Computed values

Compound & Space group & System & Functional & Calculated band gap [eV] & measured \\
\hline
La$_2$CdSiO$_6$ & P4/mmm & constrained to the La$_2$CoSiO$_6$ lattice & WC & 0.0 & - \\
ordered In$_{0.5}$Ga$_{0.5}$S & - & 2D form, constrained to the InGaSe$_2$ lattice & HSE06@PBE & 2.0 & - \\
ordered W$_{0.5}$Mo$_{0.5}$S$_3$ & P4mm & - & WC & 0.0 & - \\
ScAlO3 & R3c & - & GW (G0W0@PBE) & 7.2 & - \\
Ba$_2$ZrSnO$_6$ & P4/mmm & - & HSE06@PBE & 4.0 & BaZr0.5Sn0.5O3 (alloy, Pm-3m): band gap = 4.2 eV (UV-vis diffuse reflectance at room temperature) \\
FeBi$_2$Se$_4$ & - & 2D form, biaxial in-plane strain ε = +1.5% & DFT-LDA & 0.0 & - \\
TaWMo$_2$Si$_8$ & Cmm2 & pressurized to 1.5 GPa & PBE+rVV10L & 0.0 & - \\
BN & Fmm2 & [100] axis strained uniaxially by -1.2% & GW (G0W0@PBE) & 5.0 & unstrained BN (hexagonal, P63/mmc): band gap = 6.0 eV (direct) \\
cinnabar (HgS) & P3$_2$21 & under biaxial strain of -3% in the (0001) plane, other dimensions fixed & HSE & 1.7 & unstrained HgS (P3221): band gap = 2.0 eV \\
ordered Sn$_{0.25}$Si$_{0.75}$O$_2$ & R3m & - & HSE & 5.1 & - \\
IrMoSe$_4$ & - & 2D form & DFT-LDA & 0.0 & - \\
ordered Cr$_2$S$_{1.5}$Se$_{1.5}$ & R3 & uniaxially strained by +1.6% along [0001], zero transverse strain & r²SCAN & 0.3 & - \\